Simulation summary

| crystal | symmetry | system | theory | computed minimum direct energy gap [eV] | experimental value |
|---|---|---|---|---|---|
| potassium orthotungstate | C2/m | - | HSEsol | 6.36 | - |
| CrOCl | Pmmn | on the r2SCAN+U+rVV10 structure | G₀W₀@r2SCAN | 3.25 | band gap = 2.8 eV (bulk) |
| karrooite (MgTi2O5) | Cmcm | - | rev-vdW-DF2 | 2.85 | band gap = 3.4 eV (pseudobrookite) |
| diphosphorus pentaselenide | P21/c | - | MS2 | 1.77 | - |
| chalcopyrite AgInS2 | I-42d | on the r2SCAN structure | CAM-B3LYP | 4.06 | band gap = 1.87 eV (tetragonal chalcopyrite) |
| cadmium germanium diphosphide chalcopyrite | - | - | B3LYP | 1.51 | band gap = 1.8 eV (chalcopyrite, 298 K) |
| KV2O4(IO3)3 | Ima2 | r²SCAN-relaxed geometry | LC-ωPBE | 7.89 | - |
| rhombohedral tetracesium lead hexabromide | - | geometry optimized at the r²SCAN+rVV10 level | an optimally tuned hybrid with spin-orbit coupling | 5.41 | optical gap = 3.9 eV (Pb2+ A-band transition energy) |
| rock salt rubidium chloride | - | geometry optimized at the r²SCAN+rVV10 level | CAM-B3LYP | 9.20 | band gap = 8.5 eV (NaCl structure) |
| 3R-LaCuO2 | - | - | PBE0 | 4.69 | - |
| cubic trisilver phosphate | - | r²SCAN-relaxed geometry | hybrid DFT (HSE06) | 1.91 | - |
| titanium(III) oxide chloride | Pmmn | - | r2SCAN0 | 3.64 | band gap = 2.0 eV (orthorhombic FeOCl type, optical spectroscopy) |
| Ag2Nb(S2)(P2S6) | Pnma | r²SCAN-relaxed geometry | r2SCAN0 | 3.59 | - |
| chalcopyrite lithium indium ditelluride | I-42d | - | DFT-LDA | 1.48 | band gap = 1.5 eV (tetragonal, direct) |
| KAg2SbS4 | I-42m | - | optB86b-vdW | 0.93 | - |
| gallium(III) antimonide | - | geometry optimized at the r²SCAN+rVV10 level | G₀W₀@HSE06 | 1.08 | band gap = 0.72 eV (cubic, 300 K) |
| jeppeite (potassium hexatitanate) | - | - | revPBE | 2.89 | band gap = 3.5 eV (powder) |
| CuHg(SeO3)2 | P21/c | r²SCAN-relaxed geometry | CAM-B3LYP | 7.03 | - |
| tetragonal BiOBr | P4/nmm | - | HSE06, corrected for spin-orbit coupling | 3.29 | smallest direct gap = 3.0 eV (293 K, optical absorption) |
| AsSeI | P21/c | geometry optimized at the r²SCAN+rVV10 level | CAM-B3LYP | 4.73 | - |
| Ba2GdNbO6 | I4/m | - | revPBE | 3.02 | - |
| rock-salt SnTe | Fm-3m | on the r2SCAN structure | QSGW | 0.39 | band gap = 0.2 eV |
| monoclinic copper difluoride | - | - | vdW-DF-cx | 0.73 | - |
| manganese(II) aluminate spinel | - | - | PBE0 | 5.35 | - |